Calculated properties

Compound & Symmetry & Case & Functional & Calculated bandgap [eV] & measured \\
\hline
Zr2PbSiO8 & I-4m2 & - & HSE06@PBE & 3.82 & - \\
La2PbSnO6 & R-3 & under biaxial strain of +2% in the (0001) plane, other dimensions fixed & HSE06 & 3.47 & - \\
ordered W0.25Mo0.75O3 & - & nanosheet, biaxial in-plane strain ε = +1% & HSE06@PBE & 3.31 & - \\
RbSnBr3 & Pm-3m & +0.5% biaxial strain parallel to (111) & GW (G₀W₀@PBE) & 1.24 & - \\
B2 RuAl & Pm-3m & +2% biaxial strain parallel to (001) & revPBE & 0.00 & unstrained RuAl (Pm-3m): band gap = 0 eV (metallic, no gap) \\
CuPt-ordered GaP0.5As0.5 & R3m & uniaxial strain ∥ [11-20]: +2% & PBE0@PBE & 1.95 & unstrained GaP0.5As0.5 (alloy, F-43m): band gap = 2.0 eV (300 K) \\
fluorite MgF2 & Fm-3m & - & HSE06 & 8.40 & MgF2 (P42/mnm): band gap = 12.4 eV (reflectance) \\
cubic Sr2ZnMoO6 & - & - & TPSS & 2.19 & Sr2ZnMoO6 (I4/m): band gap = 2.7 eV (powder, diffuse reflectance) \\
SnMgO2 & - & nanosheet & PBE & 2.49 & - \\
ZrSi2O6 & C222 & fixed GeSi2O6 cell & LDA & 4.14 & - \\
Sb6STe8 & - & nanosheet & PBEsol & 0.52 & - \\
NiPt & R-3m & shear strain of +1.5% between the [0001] and [11-20] directions & PBE & 0.00 & unstrained Pt0.5Ni0.5 (alloy, disordered fcc, Fm-3m): band gap = 0 eV (a metal, no gap) \\
Y2Ti2O5S2 & I4/mmm & P = 8 GPa & HSEsol & 1.75 & Y2Ti2O5S2 (Ruddlesden-Popper type layered perovskite, tetragonal, I4/mmm) at ambient pressure: band gap = 1.9 eV (powder, UV-vis diffuse reflectance spectroscopy) \\
BeHg2Zn & P2_1 & - & PBEsol & 0.00 & - \\
HfSi3CGe3 & Pmm2 & -3% biaxial strain in the (100) plane & mBJ & 0.00 & - \\
AuCu2Sn & F-43m & - & rVV10 & 0.00 & - \\
W3Co8Al & R3m & - & PBE & 0.00 & - \\
MoNb5CN5 & P3m1 & P = 8 GPa & PW91 & 0.00 & - \\
CoCuPt & P6_3/mmc & fixed CoCuIn cell & PBE & 0.00 & - \\
A15 Nb3Pt & Pm-3n & under biaxial strain of +3% in the (111) plane, other dimensions fixed & r2SCAN & 0.00 & unstrained Nb3Pt (A15, Pm-3n): band gap = 0 eV (a metal, no gap) \\
wurtzite ZnS & - & wurtzite-type initial configuration & LDA & 1.95 & band gap = 3.91 eV (2H, 2 K, gap at Gamma) \\
SnSi11 & Cm & - & PBE & 0.34 & - \\
ordered Sc0.5Al0.5N & P4/mmm & - & PW91 & 0.76 & - \\
TlGaAlSb3 & Imm2 & - & PBEsol & 0.00 & - \\